Calculated properties

[revPBE+D3(BJ)] fluorite-type LuH2 (Fm-3m), (110) surface, 14.2 Å film: WF = 1.8 eV
[MACE-MPA-0 (machine-learned potential)] CdPbTe2 (No. 166) (remark: without LO-TO splitting): maximum zone-center phonon frequency (no LO-TO splitting) = 104 cm-1
[hybrid DFT (HSE06)] niobium iron antimonide half-Heusler: calculated VBM–CBM gap = 1.2 eV [experiment: band gap 0.51 eV (at an unstated temperature, from high-temperature transport measurements)]
[DFT (PBE)] AsCuSiZr (No. 129), substitutional Ge on the As site, site fraction 1/8 (remark: doubtful: it includes the strain energy of another functional's geometry): energy of substitution = 0.5 eV